How well do first-principles methods describe SmFeSb3 (Pbcm)?

Volume: calculated: r2SCAN 24.35 Å³/atom | experiment: 23.31 Å³/atom (298 K, diffraction)